First-principles data

- α-tin selenide: DD-r2SCANH with spin-orbit coupling theoretical bandgap 0.9 eV [measured: band gap 0.8 eV (orthorhombic layered (GeS type), single crystal, 300 K, optical reflectance)]
- RbNaGa2As2 (space group P-6m2): r2SCAN meta-GGA net spin moment 0.0 Bohr magnetons per atom
- HgCdPb3 (space group I4mm): r2SCAN meta-GGA theoretical bandgap 0.0 eV
- Pb5Sn(CO3)6 (space group Cm): r2SCAN meta-GGA V/N 13 A^3/atom
- antiperovskite La3AlN (space group Pm-3m): phonons alone in r2SCAN, at 300 K electron mean free path at 300 K 6.0 nm
- Mg4ScO4N (space group I4/mmm): r2SCAN meta-GGA formation energy -2.8 eV atom⁻¹
- KCaBi (space group Pnma): an optimally tuned hybrid (PBE-based) tuned short-range exact-exchange mixing parameter 36.2 %, quadratic spread of the Wannier function used to tune the functional 4.21 Å²
- Cs2CdI2Cl2 (space group I4/mmm), gap: HSE06, wavelength: 589, thickness: 500: r2SCAN+rVV10 with independent particles and HSE06's gap, at 589 nm n at 589 nm (for ħω < direct Eg) 1.90, optical birefringence at λ = 589 nm (provided ħω is below the direct bandgap) 0.102
- Sc2Co3Si (space group R-3m): DFT (PBE) net spin moment 0.0 Bohr magnetons per atom
- Y3MgN (space group Pm-3m): r2SCAN meta-GGA resistivity ρ at 300 K 143 uOhm cm
- Ca3SbP (space group Pm-3m): r2SCAN+rVV10 V/N 31 A^3/atom
- K2SnWO6 (space group Fm-3m), temperature: 300, grain: 20: Boltzmann equation in PET-MAD, on a structure that the potential relaxed and DFT didn't mean lattice thermal conductivity κL at 300 K (BTE, machine learning potential) 16.10 W/m-K, phonon thermal conductivity in the direction of highest conductivity at 300 K from Boltzmann transport calculations with an ML potential 16.10 W/m-K, lattice contribution to the thermal conductivity at 300 K, minimized over direction (Boltzmann equation, ML interatomic potential) 16.1 W/m-K, ratio of maximum to minimum directional lattice thermal conductivity at 300 K from the Boltzmann transport equation with a machine learning interatomic potential 1.00, directionally averaged lattice thermal conductivity κL of the isotopically pure crystal at 300 K from the phonon BTE with an ML potential 16.41 W/m-K, mean ratio of phonon linewidth to phonon frequency at 300 K from the Boltzmann equation with MLIP force constants 0.9 %
- GaAl (space group I4/mmm): DFT (PBEsol) V/N 17 A^3/atom
- ScPdGe (space group Pnma): r2SCAN meta-GGA density 7.19 g/cm³, decomposition energy ΔEd (compound minus competing phases) 15 meV atom⁻¹, cohesive energy per atom 4.96 eV atom⁻¹, D(EF) 0.54 per eV per atom
- K2Hf(BO3)2 (space group P21/m): HSE06 hybrid DFT theoretical direct band gap 5.97 eV, bandgap calculated with spin–orbit coupling (SOC) 5.97 eV
- antiperovskite Mn3InN (space group Pm-3m): r2SCAN meta-GGA density 7.10 g/cm³, decomposition energy ΔEd (compound minus competing phases) -21 meV atom⁻¹, cohesive energy per atom 3.71 eV atom⁻¹, D(EF) 0.52 per eV per atom
- Zn2P2Se6 (zinc phosphorus triselenide) (space group R-3): HSE06 hybrid DFT theoretical bandgap 2.2 eV
- Cs2NbO3F (space group Cmc21): r2SCAN+rVV10 net spin moment 0.0 Bohr magnetons per atom
- K2Au5P2 (space group R-3m): r2SCAN meta-GGA density 7.86 g/cm³, cohesive energy per atom 3.04 eV atom⁻¹, D(EF) 0.504 per eV per atom
- alpha-cuprous aluminum tetrachloride: r2SCAN+rVV10 theoretical bandgap 3.1 eV [measured: optical gap 4.3 eV (powder, diffuse reflectance edge)]
- NaHgBi (space group F-43m): DFT (PBEsol) smallest principal value of the phonon-limited resistivity tensor at 300 K 19.22 uOhm cm, resistivity anisotropy ρ_max/ρ_min 1.00, ρph(77 K) from Ziman's resistivity formula 4.24 uOhm cm, phonon-limited (1/ρ)(dρ/dT) at T = 300 K 0.34 % per K, Drude relaxation time at 300 K 29.0 fs, ħω_p (PBEsol) 2.96 eV
- Zr4RuCu (space group I422): DFT (PBEsol) V/N 19 A^3/atom
- BaPb2Cl6 (space group P-62m): vdW-DF-cx V/N 26 A^3/atom
- ThMg2C2 (space group P-3m1): r2SCAN+rVV10 V/N 16 A^3/atom
- Hf2MoTc3 (space group R-3m): r2SCAN meta-GGA V/N 17 A^3/atom
- CsSeCN (space group P4/nmm): r2SCAN+rVV10 lowest optical phonon frequency at Γ 35 1/cm, frequency of the highest optical mode at the Γ point (LO–TO splitting included) 2109 1/cm
- YP2O6F (space group I-42d): r2SCAN meta-GGA high-frequency relative permittivity 2.32, lowest optical phonon frequency at Γ 45 1/cm, frequency of the highest optical mode at the Γ point (LO–TO splitting included) 1326 1/cm
- BaAgH (space group Cmcm), compare: mixture: RPBE against the same mixture RPBE energy relative to the mixture of competing phases 61 meV atom⁻¹
- LiIrS2 (space group R-3m): r2SCAN meta-GGA net spin moment 0.0 Bohr magnetons per atom
- Rb2Li2ZrTe4 (space group Ibam): r2SCAN meta-GGA formation energy -1.2 eV atom⁻¹
- MgNb2O4 (space group Pnnm): r2SCAN meta-GGA net spin moment 0.0 Bohr magnetons per atom
- LiPHF5 (space group P4/n): r2SCAN meta-GGA net spin moment 0.0 Bohr magnetons per atom